We ran MACE-MPA-0 (machine-learned potential) on hexagonal TaNb5N6 in P-6m2 (under biaxial strain of +2.4% in the (0001) plane) and found that its cell volume per atom is 11.2 A^3/atom. We ran PBE+D3(BJ) on β-gold monoselenide (initial structure: C2/m, variant 1) and found that its cell volume per atom is 22.3 A^3/atom. When it is measured, the volume is 23.02 Å³/atom (diffraction). We ran DFT (PBE) on rhombohedral Li8VO6 in R-3 and found that its cell volume per atom is 8.5 A^3/atom. We ran DFT (PBEsol) on monoclinic ScAl3N4 in Cm and found that its cell volume per atom is 11.3 A^3/atom. When monoclinic Au10CdSn in C2 is calculated with DFT (PBE), the cell volume per atom is 18.8 A^3/atom. We ran PET-OMat-S (machine-learned potential) on TaZn2 in P63/mmc and found that its cell volume per atom is 15.0 A^3/atom. When monoclinic In3AlB2P6 in Cm is calculated with PET-MAD-S 1.6 (machine-learned potential), the cell volume per atom is 19.6 A^3/atom. We ran MACE-MPA-0+D3(BJ) (machine-learned potential) on triclinic NaLiY2S4 in P1 (ordered, space group P1) and found that its cell volume per atom is 20.6 A^3/atom.